When β-indium(II) selenide (P6$_3$/mmc, hexagonal) is calculated with revPBE+D3(BJ), the elastic constant C33 is 42.17 GPa, the elastic constant C44 is 11.18 GPa and the Poisson's ratio (Hill average) is 0.280.
We ran PBE+D3(BJ) on CdZnAsI (P3m1, trigonal) and found that its elastic constant C33 is 45.13 GPa, its elastic constant C44 is 4.55 GPa and its Poisson's ratio (Hill average) is 0.328.
We ran GGA-PBE on SnZnSe2 (R-3m) and found that its elastic constant C33 is 92.54 GPa, its elastic constant C44 is 27.02 GPa, its Poisson's ratio (Hill average) is 0.322, its longitudinal speed of sound in a polycrystal is 3.870 km/s, its transverse speed of sound in a polycrystal is 1.982 km/s and its elastic Debye temperature is 229.7 K.
We ran GGA-PBEsol on MgBr$_2$ (magnesium dibromide) (P6$_3$/mmc, hexagonal) and found that its elastic constant C33 is 111.0 GPa and its elastic constant C44 is 13.12 GPa.
We ran GGA-PBEsol on α-gallium(III) nitride and found that its elastic constant C33 is 382.9 GPa, its elastic constant C44 is 92.23 GPa, its Poisson's ratio (Hill average) is 0.259, its Vickers hardness (empirical estimate) is 16.34 GPa, its longitudinal speed of sound in a polycrystal is 7.376 km/s and its transverse speed of sound in a polycrystal is 4.205 km/s. Experimentally, GaN (P63mc) has a C33 of 398 GPa (single crystal, 300 K), a C44 of 105 GPa (single crystal, 300 K), a Poisson's ratio of 0.23 (biaxial strain, survey of literature data, x-ray lattice strain), a Knoop hardness of 10.8 GPa (wurtzite, 300 K), a longitudinal speed of sound of 7.799 km/s (single crystal, average of measured single-crystal elastic constants) and a transverse speed of sound of 4.444 km/s (single crystal, average of measured single-crystal elastic constants).
We ran GGA-PBE on Ni2RhAl3 (P4/mmm) and found that its elastic constant C33 is 222.8 GPa, its elastic constant C44 is 111.2 GPa, its Drude plasma energy (mean over directions) is 5.707 eV, its Drude plasma energy (in the basal plane) is 5.700 eV, its Drude plasma energy (along c) is 5.720 eV and its resistivity times mean free path, ρλ (mean over directions) is 10.15 10⁻¹⁶ Ω m².
When YPd$_2$Si$_2$ (I4/mmm, tetragonal) is calculated with GGA-PBE, the elastic constant C33 is 216.0 GPa, the elastic constant C44 is 65.01 GPa, the Poisson's ratio (Hill average) is 0.321, the longitudinal speed of sound in a polycrystal is 5.435 km/s, the transverse speed of sound in a polycrystal is 2.791 km/s and the elastic Debye temperature is 360.1 K.
We ran GGA-PBE on WC-type tantalum mononitride and found that its elastic constant C33 is 806.0 GPa and its elastic constant C44 is 233.8 GPa.
We ran GGA-PBEsol on MgCdS$_2$ (I$\bar{4}$2d, tetragonal) and found that its elastic constant C33 is 74.10 GPa and its elastic constant C44 is 26.25 GPa.
When Sr$_2$ZrTiO$_6$ (P4/mmm, tetragonal) is calculated with GGA-PBEsol, the elastic constant C33 is 340.2 GPa and the elastic constant C44 is 89.85 GPa.
We ran r²SCAN+D3(BJ)-ATM on K$_2$PdC$_2$ (P$\bar{3}$m1, trigonal) and found that its elastic constant C33 is 268.7 GPa, its elastic constant C44 is 6.22 GPa and its Poisson's ratio (Hill average) is 0.315.
We ran DFT-LDA on YInN$_2$ (P3m1, trigonal) and found that its elastic constant C33 is 98.98 GPa, its elastic constant C44 is 47.96 GPa, its Poisson's ratio (Hill average) is 0.367, its longitudinal speed of sound in a polycrystal is 5.147 km/s, its transverse speed of sound in a polycrystal is 2.362 km/s and its elastic Debye temperature is 314.0 K.
We ran GGA-PBEsol on GaAl2P3 (I-4m2) and found that its elastic constant C33 is 129.4 GPa and its elastic constant C44 is 61.49 GPa.
We ran GFN1-xTB (tight binding) on NbSi$_4$C$_5$ (I$\bar{4}$m2, tetragonal) and found that its elastic constant C33 is 275.0 GPa and its elastic constant C44 is 94.69 GPa.
We ran GGA-PBEsol on 4H-elemental silicon and found that its elastic constant C33 is 201.8 GPa, its elastic constant C44 is 50.52 GPa, its Poisson's ratio (Hill average) is 0.234, its Vickers hardness (empirical estimate) is 9.183 GPa, its longitudinal speed of sound in a polycrystal is 8.674 km/s and its transverse speed of sound in a polycrystal is 5.114 km/s. Experimentally, Si (Fd-3m) has a Poisson's ratio of 0.23 (substrate, approximate), a longitudinal speed of sound of 9101 m/s and a transverse speed of sound of 5.41 km/s. Experimentally, Si (cubic, Fd-3m) has a Knoop hardness of 1150 kgf/mm², or 11.28 GPa (298 K).
We ran GGA-PBEsol on InAl$_2$P$_3$ (I$\bar{4}$m2, tetragonal) and found that its elastic constant C33 is 113.2 GPa, its elastic constant C44 is 52.71 GPa, its Poisson's ratio (Hill average) is 0.284, its Vickers hardness (empirical estimate) is 6.105 GPa, its longitudinal speed of sound in a polycrystal is 6.374 km/s and its transverse speed of sound in a polycrystal is 3.502 km/s.
We ran DFT-LDA on wurtzite indium(III) phosphide and found that its elastic constant C33 is 140.4 GPa, its elastic constant C44 is 27.97 GPa, its Poisson's ratio (Hill average) is 0.296, its Vickers hardness (empirical estimate) is 5.125 GPa, its longitudinal speed of sound in a polycrystal is 4.878 km/s and its transverse speed of sound in a polycrystal is 2.627 km/s. When InP (F-43m) is measured, the Poisson's ratio is 0.292 (isotropic average of measured elastic constants) and the microindentation hardness is 4.1 GPa. When InP (zincblende, F-43m) is measured, the longitudinal speed of sound is 5.13 km/s (300 K) and the transverse speed of sound is 3.103 km/s (300 K, one of two shear modes).
When LaSi$_2$TaO$_8$ (I$\bar{4}$m2, tetragonal) is calculated with GGA-PBE, the elastic constant C33 is 429.1 GPa, the elastic constant C44 is 54.62 GPa, the Poisson's ratio (Hill average) is 0.330, the longitudinal speed of sound in a polycrystal is 6.825 km/s, the transverse speed of sound in a polycrystal is 3.436 km/s and the elastic Debye temperature is 499.9 K.
We ran PW91 on wurtzite aluminium antimonide and found that its elastic constant C33 is 107.0 GPa and its elastic constant C44 is 23.29 GPa.
We ran GGA-PBE on SiSb$_2$O$_7$ (P6$_3$/m, hexagonal) and found that its elastic constant C33 is 109.6 GPa, its elastic constant C44 is 19.32 GPa and its longitudinal speed of sound in a polycrystal is 4.181 km/s.
We ran rev-vdW-DF2 on rutile germanium oxide (P4$_2$/mnm, tetragonal) and found that its elastic constant C33 is 477.9 GPa, its elastic constant C44 is 130.4 GPa, its Poisson's ratio (Hill average) is 0.237, its longitudinal speed of sound in a polycrystal is 7.937 km/s, its transverse speed of sound in a polycrystal is 4.662 km/s and its elastic Debye temperature is 719.2 K. When GeO2 (P42/mnm) is measured, the C33 is 599.4 GPa (single crystal, ultrasonics), the C44 is 161.5 GPa (single crystal, ultrasonics), the Poisson's ratio is 0.26 (tetragonal), the longitudinal speed of sound is 8.56 km/s (rutile, 298 K), the transverse speed of sound is 4.9 km/s (rutile, 298 K) and the Debye temperature is 870 K (tetragonal).
We ran GGA-PBEsol on GaBP$_2$ (P$\bar{4}$m2, tetragonal) and found that its elastic constant C33 is 228.1 GPa and its elastic constant C44 is 100.5 GPa.
We ran rev-vdW-DF2 on B2NP (P-6m2) and found that its elastic constant C33 is 34.50 GPa and its elastic constant C44 is 10.58 GPa.
When Al$_2$InGaO$_6$ (R3, rhombohedral) is calculated with GGA-PBEsol, the elastic constant C33 is 333.5 GPa, the elastic constant C44 is 91.17 GPa, the Poisson's ratio (Hill average) is 0.293, the longitudinal speed of sound in a polycrystal is 7.819 km/s, the transverse speed of sound in a polycrystal is 4.234 km/s and the elastic Debye temperature is 656.8 K.